Calculated properties

crystal & symmetry & system & theory & remark & energy of formation [eV/atom] & experiment \\
\hline
Li$_{2}$VGaO$_{4}$ & #10 & - & PBEsol & doubtful: it includes the strain energy of another functional's geometry & -2.2 & - \\
MnP-type PtGe & - & - & LDA & - & -0.5 & formation enthalpy = -90.79 kJ/mol (direct synthesis calorimetry) \\
ZrNbMn & Imma & - & PBE & - & -0.1 & - \\
PdNi$_{2}$Sn & #225 & - & PET-OMat-S (machine-learned potential) & - & -0.2 & - \\
Sc$_{4}$Ga$_{3}$N$_{7}$ & #8 & - & PET-OMat-S (machine-learned potential) & - & -1.1 & - \\
ordered Sc$_{0.4}$Ga$_{0.2}$Al$_{0.4}$N & #160 & - & PET-OMAD-S (machine-learned potential) & - & -1.3 & - \\
BaMgAsCl & #129 & - & SCAN & doubtful: it includes the strain energy of another functional's geometry & -1.5 & - \\
NaMgP & P63mc & - & PBE+D3(BJ) & - & -0.5 & - \\
TlTaO4 & Cmc21 & - & PBE & - & -1.9 & - \\
ordered Ga$_{0.8}$Al$_{0.2}$Sb & #160 & - & PBE & - & -0.2 & - \\
Y$_{2}$O$_{3}$ & #11 & - & PBEsol & - & -3.6 & Y2O3 (Ia-3): formation enthalpy = -1908.5 kJ/mol, or -3.9561 eV/atom \\
beta-CdAu & - & - & PET-OMat-S (machine-learned potential) & - & -0.2 & formation enthalpy = -37.8 kJ/mol \\
RuIrCo & #156 & - & PBEsol & - & 0.1 & - \\
AuAl$_{5}$S$_{8}$ & #216 & - & r2SCAN & - & -1.1 & - \\
SrPbTi$_{2}$O$_{6}$ & #123 & - & optB88-vdW & doubtful: it includes the strain energy of another functional's geometry & -3.1 & - \\
TiMoRh$_{3}$Co$_{3}$ & #115 & - & MACE-MPA-0 (machine-learned potential) & - & -0.3 & - \\
TiVO$_{4}$ & #119 & input structure: Imm2 & PBEsol & - & -2.8 & - \\
W$_{3}$TaGeSi$_{7}$ & #8 & - & PET-OMat-S (machine-learned potential) & - & -0.3 & - \\
Ca$_{3}$LaPb$_{8}$ & #115 & - & PET-OMat-S (machine-learned potential) & - & -0.2 & - \\
Sr$_{4}$MgHf$_{3}$O$_{10}$ & #119 & - & PBE & doubtful: it includes the strain energy of another functional's geometry & -2.9 & - \\
HfNiGe$_{2}$ & #26 & - & r2SCAN & doubtful: it includes the strain energy of another functional's geometry & -0.3 & - \\
InAlPBi & #160 & - & MACE-MPA-0 (machine-learned potential) & - & -0.1 & - \\
In$_{5}$AlP$_{6}$ & #115 & - & LAK & doubtful: it includes the strain energy of another functional's geometry & -0.5 & - \\
ordered In$_{0.5}$Ga$_{0.5}$P$_{0.5}$As$_{0.5}$ & #160 & - & SevenNet-0 (machine-learned potential) & - & -0.3 & - \\